DFT results

PBEsol gives K3LaF6 (C2/m) a frequency of the lowest Γ-point optical mode (negative values denote imaginary frequencies) of -39.82 cm⁻¹. PBEsol gives a Ni-on-Rh substitution (site 3 of 3) in Y4Rh3Pd (P4/mmm) (1 in 12) a substitutional energy of 0.96 eV. r2SCAN predicts that a Pb-on-Mg substitution in Mg2LaPd (Cmcm) (1 in 12) has an electronic density of states near the Fermi level (within about 0.4 eV) of 0.518 states/eV per atom. LDA gives a vanadium-on-Cd substitution in chalcopyrite CdGeP2 (I-42d) (10% V) a total spin magnetic moment of the cell of 3 μB and a largest on-site spin moment of 2.695 μB. r2SCAN predicts that a Ta-on-Ti substitution (site 2 of 2) in CaTi3Bi4 (Fmmm) (1 in 12) has a unit-cell parameter a of 5.935 Å, a lattice constant b of 10.40 Å, a lattice constant c of 25.29 Å, a mean dopant-site bond length (CN = 10) of 2.976 Å and a volume change per atom of 0.021 %. r2SCAN predicts that a neutral Ba-on-Y antisite in BaYCu2Ge2 (P-3m1) (24-atom cell, from the pure elements) has an E_f of 2.80 eV. HSE06 gives a neutral N-site vacancy (next to 3 Sc and 3 Ti) in Sc3Ti5N8 (R-3m) (32-atom cell) an electronic density of states near the Fermi level (within about 0.4 eV) of 0.280 states/eV per atom. r2SCAN gives rock-salt NdP a largest on-site spin moment of 3.037 μB. When NdP (Fm-3m) is measured, the ordered moment is 1.83 μB (for Nd, by neutron diffraction, on a powder). r2SCAN predicts that the (010) facet of Rb3LaCl6 (C2/m) (12.0 Å film) has an IP of 7.31 eV. PBEsol gives a (001) film of Au3Ag6In2 (about 10 Å thick (on the ordered crystal's own axes), with Bi for the outermost Ag) (remark: doubtful) an electronic density of states near the Fermi level (within about 0.2 eV) of 0.293 states/eV per atom. PBEsol predicts that the (11-20) facet of InGaTe (P3m1) (10.4 Å film) has a surface formation energy of 0.39 J m-2. LDA predicts that Au (Fm-3m) has a calculated band gap of 0.00 eV. When it is measured, the band gap is 0 eV (a metal, no gap). r2SCAN predicts that the (10-11) facet of BaZn2Bi2 (P-3m1) (7.2 Å film) has an IP of 3.77 eV. r2SCAN gives a (001)-cut slab of AuAg4 (about 10 Å thick ({100} on the underlying cubic axes), with Cu for the outermost Ag) an electronic density of states near the Fermi level (within about 0.2 eV) of 0.238 states/eV per atom. r2SCAN gives a Ga-on-Sn substitution in Ta2V3Sn (P63/mmc) (16.7% Ga) a unit-cell parameter a of 5.035 Å, a lattice constant c of 8.655 Å, a mean dopant-site bond length (CN = 12) of 2.756 Å and a volume change per atom of -1.160 %. r2SCAN gives a Sb-on-Se substitution (site 1 of 5) in Cd8Se5Te3 (Pm) (1 in 10) a unit-cell parameter a of 7.322 Å, a lattice constant b of 4.416 Å, a lattice constant c of 15.58 Å, a mean dopant-site bond length (CN = 4) of 2.753 Å and a volume change per atom of 1.116 %. HISS predicts that the (110) facet of InAlSe2 (P-1) (14.1 Å film) (remark: doubtful: it includes the strain energy of another functional's geometry) has a surface formation energy of 0.34 J m-2. LDA gives the (10-10) facet of Ru2Ir (P-3m1) (4.7 Å film) a vacuum work function of 5.20 eV. MS-B86bl gives an Ag-on-In substitution (site 2 of 3) in Cu2In3Ga (P-4m2) (1 in 12) (remark: doubtful: it includes the strain energy of another functional's geometry) a substitutional energy of 0.22 eV. r2SCAN gives Ga3Al4P6As (Cm) a unit-cell parameter a of 16.94 Å, a lattice constant b of 3.886 Å and a lattice constant c of 9.517 Å. r²SCAN+SOC gives a neutral As-on-Cu antisite in BaCuAs (P63/mmc) (24-atom cell) an electronic density of states near the Fermi level (within about 0.4 eV) of 0.163 states/eV per atom. HSEsol predicts that the (100) facet of Ga2MnWO8 (Cmmm) (9.5 Å film) has a calculated band gap of 0.82 eV. r2SCAN gives In2Ga2N3As (Cm) a frequency of the lowest Γ-point optical mode (negative values denote imaginary frequencies) of 51.97 cm⁻¹. HISS gives the (100) surface of La4SnSe3 (I4/mmm) (6.1 Å film) a vacuum work function of 2.88 eV. B3LYP predicts that Ga4Al4As7Sb (Cm) has a calculated width of the largest electronic gap close to E_F of 1.397 eV and a calculated electronic gap between occupied and empty levels of 1.397 eV. SG4 gives TaSn2S2Se4 (C2/m) an electronic density of states near the Fermi level (within about 0.2 eV) of 0.210 states/eV per atom. r²SCAN+SOC predicts that a neutral Al-site vacancy (14-fold site) in RhPt4Al5 (P4/m) (30-atom cell) has an electronic density of states near the Fermi level (within about 0.4 eV) of 0.421 states/eV per atom. r2SCAN predicts that CuTi2Si2 (C2/m) has a formation enthalpy of -0.63 eV per atom. SCAN+rVV10 predicts that Ti substituting for Ta (site 2 of 2) in ZrTa4C5 (I4/mmm) (1 in 20) has an electronic density of states near the Fermi level (within about 0.4 eV) of 0.286 states/eV per atom. PBEsol+D4 gives the (100) facet of UPS (P4/nmm) (3.7 Å film) an electronic density of states near the Fermi level (within about 0.2 eV) of 1.497 states/eV per atom, a spin polarization around the Fermi energy of 94.62 % and a largest on-site spin moment of 2.013 μB. SevenNet-0 (machine-learned potential) predicts that the (010) facet of HfRh6Al5 (Cmmm) (18.9 Å film) has a surface formation energy of 1.56 J m-2. r²SCAN+D3(BJ)-ATM predicts that a Bi-on-Hg substitution (site 2 of 3) in Hg3Zn2Se5 (Cm) (1 in 9) has a calculated electronic gap between occupied and empty levels of 0.000 eV.